{"formula": "CuGaOS", "sg": "#156", "case": "(112̄0)-oriented surface, 3.5 Å thick", "xc": "revPBE", "electron affinity [eV]": 3.7}
{"formula": "ordered Sn₀.₅Si₀.₅O₂", "sg": "#65", "case": "neutral tin-on-silicon antisite, 24-site supercell, all Δμ = 0 relative to the elemental phases", "xc": "r2SCAN meta-GGA", "remark": "doubtful: it includes the strain energy of another functional's geometry", "defect formation energy [eV]": 3.0}
{"formula": "ScSi₂NbTe₈", "sg": "#8", "case": "neutral silicon vacancy (next to 1 Sc and 3 Te), 36-atom host supercell", "xc": "GGA-PBEsol", "mean outward shift of the defect site's first shell of neighbours [Å]": -0.011, "largest shift of a host atom [Å]": 0.213}
{"formula": "HfSnSe₂Te₂", "sg": "#6", "xc": "r2SCAN+D3(BJ)", "density of states within about 0.4 eV of the Fermi level [states/eV per atom]": 0.256}
{"formula": "S phase (MgCuAl₂)", "case": "(001)-oriented surface, 14.1 Å thick", "xc": "DFT-LDA", "work function [eV]": 4.4}
{"formula": "IrWO₅", "sg": "#6", "xc": "GGA-PBE", "volume [Å³/atom]": 13}
{"formula": "zinc-blende aluminium antimonide", "xc": "GW (G0W0 from PBE)", "theoretical band gap [eV]": 1.6, "measured": "band gap 1.58 eV (sphalerite, 300 K, indirect)"}
{"formula": "Al₂GaP₃", "sg": "#156", "case": "neutral native aluminum interstitial, 24-atom host supercell", "xc": "PBEsol+D3(BJ)", "remark": "doubtful", "net spin moment of the cell [μB]": 0.001, "largest spin moment on one atom [μB]": 0.000}
{"formula": "4H-gallium monoselenide", "case": "2D slab, 2L", "xc": "PBE+D4", "theoretical smallest direct gap [eV]": 1.491, "measured": "GaSe (P63mc): band gap 3.5 eV (film, 1 layer, 77 K, scanning tunnelling spectroscopy)"}
{"formula": "WRe", "sg": "#65", "xc": "DFT-LDA", "density of states within about 0.4 eV of the Fermi level [states/eV per atom]": 0.829}
{"formula": "PbSi₂", "sg": "#156", "case": "(112̄0)-oriented surface, 4.2 Å thick", "xc": "PET-OMat-S (machine-learned potential)", "surface energy [J/m2]": 0.6}
{"formula": "sodium zinc antimonide (NaZnSb)", "sg": "#129", "case": "(100)-oriented surface, 11.0 Å thick", "xc": "r2SCAN+D3(BJ)", "electron affinity [eV]": 3.5}